First-principles data

formula  space group  system  method  remark  ω_max(Γ) [cm⁻¹]  measured
cubic vanadium rhodium antimonide (VRhSb)  F-43m, No. 216  under an applied pressure of 7.5 GPa  HSE06  doubtful: the cells may be in different spin or electronic states, so their differences needn't come from the stated change; without LO-TO splitting  219  -
orthorhombic HgZn3S2Se2  Amm2, No. 38  -  r2SCAN  without LO-TO splitting  297  -
L21 Rh2CuSn  -  -  PBEsol  without LO-TO splitting  214  -
tetragonal Ba-Ag-Sn compound BaAg2Sn2  I4/mmm, No. 139  biaxially strained by +1.5% in the (100) plane, cell otherwise fixed  PET-OMAD-S (machine-learned potential)  without LO-TO splitting  145  -
hexagonal Sr2Cu2SiGe  P-6m2, No. 187  -  HISS  without LO-TO splitting  279  -
tetragonal lithium indium gallium sulfide (Li2InGaS4)  I-4, No. 82  -  r2SCAN  without LO-TO splitting  386  -
B2 NiMn  Pm-3m, No. 221  uniaxial strain ε = +1.6% along [110]  HSEsol  without LO-TO splitting  270  -
orthorhombic barium vanadium oxide (BaV2O6)  Pbam, No. 55  in the unit cell of BaNb2O6  PET-OMat-S+D3(BJ) (machine-learned potential)  without LO-TO splitting  855  -
gallium arsenide (GaAs)  -  -  PBEsol  without LO-TO splitting  263  highest zone-centre phonon = 269.1 cm⁻¹ (polycrystal, 295 K, micro-Raman)
rhombohedral NiSiO3  R-3, No. 148  in the unit cell of NiGeO3  r2SCAN  without LO-TO splitting  711  -
rhombohedral Ra2LaSbO6  R-3, No. 148  -  PBEsol  without LO-TO splitting  702  -
hexagonal Ta-Ir-Ga compound Ta3IrGa5  P-62m, No. 189  -  PET-OMat-S (machine-learned potential)  without LO-TO splitting  250  -